First-principles data

Ba6ZrS8 (Fm-3m) | PET-OMAD-S+D3(BJ) (machine-learned potential) | formation energy: -2.13 eV per atom
CaSrNF (R3m) | DD-r2SCANH | calculated band gap: 3.33 eV
MgHgS2 (R-3m), +1% equibiaxial strain in (0001) | SCAN+rVV10 | volume: 24.0 Å³ per atom
Mg5Pd (P-62m) | DFT-HSE06 | calculated band gap: 0.00 eV
MgSiO3 (Ibam), [001]–[010] shear strain: +3.38% | DFT-r2SCAN (remark: without LO-TO splitting) | highest zone-center phonon frequency: 1123 cm⁻¹ [measured: unstrained MgSiO3 (R-3): highest zone-centre phonon = 802 cm⁻¹ (powder, 293 K, Raman spectroscopy)]
In4As3P (Pm-3m) | DFT-PBEsol | bulk modulus: 73 GPa
monoclinic SrC2 | DFT-r2SCAN | bulk modulus: 48 GPa
Ba2HgO2Br2 (C2/m) | DFT-r2SCAN (remark: doubtful) | hole mass (harmonic mean over directions): 3.008 m_e